Simulation summary

| compound | space group | system | method | remark | result | lab value |
|---|---|---|---|---|---|---|
| ordered Hg0.5Zn0.5Se | P3m1, trigonal | Sb_Se (next to 3 Hg and 1 Zn), 1/16 substitution | r²SCAN | - | substitutional energy 1.51 eV | - |
| Cd6S5Se | P3m1, trigonal | Bi_Cd (site 3 of 6), 1/18 substitution | GGA-PBE | - | a-axis lattice constant 4.243 angstrom; c-axis length 21.03 angstrom; average distance from the dopant site to its 4 nearest neighbors 2.819 angstrom; per-atom volume change ΔV/V_0 2.337 % | - |
| ScBiSSeTe | - | two-dimensional structure | GGA-PBE | doubtful: it includes the strain energy of another functional's geometry | heat of formation -0.88 eV per atom | - |
| CdSnAs2 | R-3m | (11-20) surface, 4.0 Å film | GGA-PBEsol | - | ionization potential (IP) 5.08 eV | - |
| Bi5SbTe5Se | P3m1, trigonal | - | PBE+D4 | - | mean atomic volume 32.4 Å³ per atom | - |
| LuS | - | (001) film, about 11 Å thick, with Y for the outermost Lu | GGA-PBEsol | - | mean distance to the closest neighbouring atom 2.670 angstrom; geometric thickness (center to center of the outermost atoms) 8.523 angstrom; minimum distance d_min from a substitution site to any atom in the rest of the slab 2.664 angstrom | - |
| ordered Mg0.25Cd0.25Zn0.5O | R3m, rhombohedral | - | GGA-PBEsol | - | Hill-averaged shear modulus G_H 32.60 GPa; VRH-averaged elastic modulus E 89.96 GPa; C11 179.1 GPa; C12 96.00 GPa | - |
| TiNb | Cmmm, orthorhombic | (100)-oriented surface, 6.5 Å thick | revPBE+SOC | - | DOS within ~0.2 eV of E_F 1.444 states/eV per atom | - |
| CdCl2 | R-3m, rhombohedral | two-dimensional structure, number of layers: 4 | DFT-LDA | - | electron affinity (EA) 4.81 eV | - |
| ordered Ga0.75Al0.25As0.5P0.5 | P1, triclinic | Pb_Ga (site 3 of 3), 1/12 substitution | DFT-LDA | doubtful: the moment doesn't fit the electron count, so bands are partly filled on this k-mesh | calculated maximum gap around the Fermi energy 0.745 eV; calculated occupied-unoccupied gap 0.000 eV | - |
| fcc Co | - | - | GGA-PBEsol | - | DOS within ~0.4 eV of E_F 1.148 states/eV per atom; spin polarization near the Fermi level -60.62 %; maximum local spin moment 1.622 μ_B | Co (cubic close-packed (fcc), nanocrystalline, Fm-3m): ordered moment = 1.8 μB (film, 21.6 nm, for Co, 300 K, SQUID magnetometry) |
| ZnIn2Se4 | I-4, tetragonal | v_In[0] (site 2 of 2), -1% biaxial strain in the (001) plane, 35-atom supercell | r²SCAN | - | total spin magnetic moment of the cell 1 μ_B; maximum local spin moment 0.131 μ_B | - |
| FeW3Co2Ni2 | Cmm2, orthorhombic | - | DFT-LDA | - | heat of formation 0.00 eV per atom | - |
| BaAl4 | I4/mmm, tetragonal | v_Ba[0], +1.5% biaxial strain in the (001) plane, 25-atom supercell | DFT-LDA | - | DOS within ~0.4 eV of E_F 0.323 states/eV per atom | - |
| SiC | C2, monoclinic | As_C (site 2 of 3), 1/15 substitution | GGA-PBE | - | DOS within ~0.4 eV of E_F 0.123 states/eV per atom | - |
| La2Pt3AuSi4 | C2, monoclinic | - | GGA-PBEsol | - | DOS within ~0.4 eV of E_F 0.412 states/eV per atom | - |
| Sn2CSi9 | P3 | - | r²SCAN | - | calculated bandgap 0.24 eV | - |
| In5N4As | Imm2, orthorhombic | (100)-oriented surface, 7.3 Å thick | GGA-PBE | - | electron affinity (EA) 4.51 eV | - |
| ordered W0.5Mo0.5B | I-4m2, tetragonal | - | GGA-PBEsol | - | softest optical mode frequency at q = 0 (negative if unstable) 139.9 cm^-1 | - |
| NiCuAl2 | P4/mmm | - | GGA-PBEsol | - | heat of formation -0.47 eV per atom | - |
| Sr2ZrRuO6 | I4/m, tetragonal | N_O (6-fold site), 16.7% N doping | MS2 | - | DOS within ~0.4 eV of E_F 0.165 states/eV per atom; spin polarization near the Fermi level 50.25 %; total spin magnetic moment of the cell 2.849 μ_B; maximum local spin moment 1.639 μ_B | - |
| RbNaO6 | I222 | - | PBE+D3(BJ) | doubtful: the gap is so narrow that the bands may be crossed or inverted | calculated bandgap 0.14 eV | - |
| TiMoN2 | P-3m1 | neutral Ti vacancy, 36-atom cell | r²SCAN | - | DOS within ~0.4 eV of E_F 0.451 states/eV per atom | - |
| cubic InP | F-43m, cubic | (110)-oriented surface, 6.2 Å thick | DFT-LDA | - | mean distance to the closest neighbouring atom 2.506 angstrom; vertical distance between the film's topmost and bottommost nuclei 4.572 angstrom; minimum distance between any two atoms 2.490 angstrom | - |
| ordered AlAs0.5Sb0.5 | P-4m2, tetragonal | v_Al[0], 32-atom cell, chemical potentials of the pure elements | DFT-LDA | doubtful: it includes the strain energy of another functional's geometry | formation enthalpy 3.29 eV | - |
| VCo2NiSi2 | Pmn21, orthorhombic | (100)-oriented surface, 3.6 Å thick | MACE-MPA-0 (machine-learned potential) | - | γ_surf 2.18 J/m^2 | - |
| Pb4CdSTe4 | R3m, rhombohedral | - | DFT-LDA | doubtful | CBM effective mass 0.14 m_0 | - |
| ordered Ga0.25Al0.75N | Cm, monoclinic | (010)-oriented surface, 6.3 Å thick | GGA-PBE | - | ionization potential (IP) 5.84 eV | - |
| rutile-type SiO2 | - | (110)-oriented surface, 5.9 Å thick | DFT-LDA | doubtful: it includes the strain energy of another functional's geometry | γ_surf 1.59 J/m^2 | SiO2 (phase not stated): mean surface energy = 0.2577 J/m² (powder, filler surface in air, sum of dispersion and polar components, gravimetric wetting measurement) |
| CaAsTe3 | R-3, rhombohedral | two-dimensional structure, number of layers: 3 | HSE06@PBE | - | calculated minimum direct energy gap 1.167 eV | - |
| monoclinic Cu2GeS3 | - | (010)-oriented surface, 16.7 Å thick | GGA-PBEsol | - | γ_surf 0.50 J/m^2 | - |
| Bi4AsTe4Cl | C2/m | - | MACE-MPA-0+D3(BJ) (machine-learned potential) | - | Hill-averaged shear modulus G_H 15.01 GPa; VRH-averaged elastic modulus E 39.64 GPa; Poisson's ratio (Voigt–Reuss–Hill average) 0.320 | - |